tetragonal As2 B1 In2 P1 [I-4m2]; DFT-PBE; computed occupied-unoccupied gap 0.000 eV
Sc3In2N5 [C2/m], (110) surface, 9.1 Å film; DFT-PBEsol; computed direct gap E_g,dir 0.744 eV
Mg5ZnS2Se3Te [Pm]; DFT-r2SCAN; average volume per atom 25.4 Å^3/atom
orthorhombic MgCl2 (magnesium dichloride) [Pmma], free-standing 2D crystal, 2 layers; r2SCAN+D3(BJ); mean nearest-neighbour (NN) spacing 2.440 Å; vertical height h between the lowest and highest atoms 9.637 Å; average spacing between neighboring layers 6.090 Å
monoclinic ordered Si2Sn0.5Ge0.5C [Pm]; PBE+D3(BJ); hole effective mass (harmonic mean over directions) 0.254 mₑ; mixing enthalpy with respect to Pmn21 Si2CGe and Pmn21 Si2CSn 12.35 meV/atom
orthorhombic Ta2O5 (tantala) [Cmmm], (010) surface, 6.6 Å film; DFT-PBE; surface energy 0.62 J/m2
tetragonal Ga1 Hf2 [I4/mcm]; PET-OMat-S (machine-learned potential); average volume per atom 19.8 Å^3/atom; vs observed: volume 19.74 Å³/atom (diffraction)
rhombohedral ordered GaSe0.5S0.5 [R3m], free-standing 2D crystal, 1 layer; PBE+rVV10L (remark: doubtful); CBM depth below vacuum 4.00 eV
orthorhombic ordered PtGe0.5Si0.5 [Pmn2_1], Ga_Ge, 1 in 8; DFT-PBEsol; substitution energy E_sub -0.66 eV
Heusler Ni2MnSn [Fm-3m], (110) surface, 6.4 Å film; DFT-PBE; density of electronic states g(E) within roughly 0.2 eV on either side of the Fermi level 0.627 states/eV per atom; spin polarization near the Fermi level -11.37 %
orthorhombic Pt1 Sn4 [Ccce], (001) surface, 13.1 Å film; DFT-r2SCAN; work function 4.37 eV; vs observed: Pt1 Sn4 (orthorhombic Pt1 Sn4, Ccce): work function 4.7 eV (film, (010) face, photoemission secondary electron cut-off)
orthorhombic Pd3 Rb2 Se4 [Fddd], (010) surface, 5.5 Å film; DFT-r2SCAN; CBM depth below vacuum 3.40 eV